crystal	space group	case	functional	remark	result	lab value
Zr5Lu8O22	Amm2, orthorhombic	-	r2SCAN0	-	calculated least direct gap 6.80 eV; density 6.62 g/cm³; energy above competing phases 93 meV/atom	-
MgFeGeP3O12	R3c, rhombohedral	temperature: 300	Boltzmann equation in the hybrid HSE06	without scattering by spins	mean lattice thermal conductivity at 300 K by the Boltzmann equation in HSE06 3.48 W/(m K); lattice thermal conductivity in HSE06 at 300 K in the worst direction 3.30 W/(m K); ratio of the best direction's lattice thermal conductivity to the worst's at 300 K by the Boltzmann equation in HSE06 1.10	-
LiSi2BP4	I-4	-	HSE	-	magnetic moment 0.00 μB per atom	-
Os8Hf7Sc	P4/mmm, tetragonal	-	r²SCAN	-	density 17.19 g/cm³; energy above competing phases -2 meV/atom; cohesive energy 7.85 eV/atom; states at Fermi level 0.15 per eV per atom	-
CuSc2PS2	R3m	-	r²SCAN	-	density 3.74 g/cm³; energy above competing phases 72 meV/atom; cohesive energy 5.09 eV/atom	-
monoclinic CuO	C2/c	-	r2SCAN+U with independent particles and r2SCAN+U's gap	-	spread of the onset of absorption between polarisations 0.11 eV; electronic permittivity by independent particles 6.72; absorption coefficient at 589 nm 6.86 per μm; limiting solar efficiency of a film 30 nm thick 7.8 %	electronic permittivity = 6.45 (polycrystal, ellipsometry)
Ni2Ge	P-62m	-	r²SCAN	-	bulk modulus 181 GPa	-
AlGa2CaON3	P3m1, trigonal	temperature: 300	r²SCAN	-	lattice thermal conductivity in its best direction at 300 K by the Boltzmann equation in r2SCAN 54.07 W/(m K); mean lattice thermal conductivity with one isotope of each element at 300 K by the Boltzmann equation in r2SCAN 49.74 W/(m K); share of the heat-carrying phonons' scattering that is by four-phonon collisions at 300 K by the Boltzmann equation in r2SCAN 4.0 %; free path beyond which half of the heat is carried at 300 K by the Boltzmann equation in r2SCAN 77.5 nm; lattice thermal conductivity along a at 300 K by the Boltzmann equation in r2SCAN 54.07 W/(m K); lattice thermal conductivity along b at 300 K by the Boltzmann equation in r2SCAN 54.07 W/(m K)	-
AgCa2N	Cmcm, orthorhombic	-	r²SCAN	-	magnetic moment 0.00 μB per atom	-
La2O2Te	I4/mmm	-	r²SCAN	-	electronic permittivity by r2SCAN 6.18	-
CsAuP	Cmce	temperature: 300	Boltzmann equation in r2SCAN+rVV10	-	mean lattice thermal conductivity in r2SCAN with dispersion forces at 300 K 1.85 W/(m K); lattice thermal conductivity in its worst direction at 300 K by the Boltzmann equation in r2SCAN 0.92 W/(m K); ratio of the best direction's lattice thermal conductivity to the worst's at 300 K by the Boltzmann equation in r2SCAN 2.75; mean width of the phonons, as a share of their frequency, at 300 K by the Boltzmann equation in r2SCAN 1.28 %; share of the lattice thermal conductivity that is tunnelling between modes at 300 K by the Boltzmann equation in r2SCAN 4.68 %	-
TiMg3O4	I4/mmm, tetragonal	-	r2SCAN+U	-	shear modulus 119 GPa; Young's modulus 288 GPa	-
Al11Cu5Li16	P-4m2, tetragonal	-	r2SCAN, from the optical spectrum	-	plasma energy of the free electrons 6.05 eV	-
ScCrB2O6	R-3, rhombohedral	temperature: 300, mass of: Sc, mass: 96.0	Boltzmann equation in the hybrid HSE06, with Sc's mass set to 96	-	mean width of the phonons, as a share of their frequency, at 300 K by the Boltzmann equation in HSE06, with one element's mass changed 0.79 %; share of the lattice thermal conductivity that is tunnelling between modes at 300 K by the Boltzmann equation in HSE06, with one element's mass changed 1.48 %; share of the heat-carrying phonons' scattering that is by four-phonon collisions at 300 K by the Boltzmann equation in HSE06, with one element's mass changed 2.8 %; free path beyond which half of the heat is carried at 300 K by the Boltzmann equation in HSE06, with one element's mass changed 73.7 nm	-
Pb3SrO	P4/nmm, tetragonal	-	r²SCAN	-	formation energy -1.10 eV per atom	-
rhombohedral BN	-	-	optB86b-vdW	-	formation energy -1.35 eV per atom	formation enthalpy = -247.6 kJ/mol (r-BN (rhombohedral), 298 K, derived from measured w-BN to r-BN transformation enthalpy, transformation enthalpy calorimetry)